Computed values

crystal, symmetry, case, method, calculated electronic band gap [eV], lab value
In3GaP3As, "Amm2, no. 38", +1% biaxial strain in the (001) plane, DFT-LDA, 0.3, -
K2HSI, "P21/m, no. 11", -, HSE, 4.6, -
Cs2ZrBr5I, "I4mm, no. 107", "+1.6% biaxial strain in the (100) plane, other dimensions held", HLE17, 2.5, -
BeCuAuSiSe4, "I-4, no. 82", -, r²SCAN, 0.7, -
Rb4SSe, "R-3m, no. 166", -, HSE, 2.8, -
P, "R-3m, no. 166", at 4 GPa, DD-r2SCANH, 1.7, "P (orthorhombic black phosphorus (A17), Cmce) at ambient pressure: band gap = 0.35 eV"
Zr2PtSi2, "Immm, no. 71", -, HSE, 0.0, -
Hf2ZrPt3Ni3Zn3, "Imm2, no. 44", -, HSE12s, 0.0, -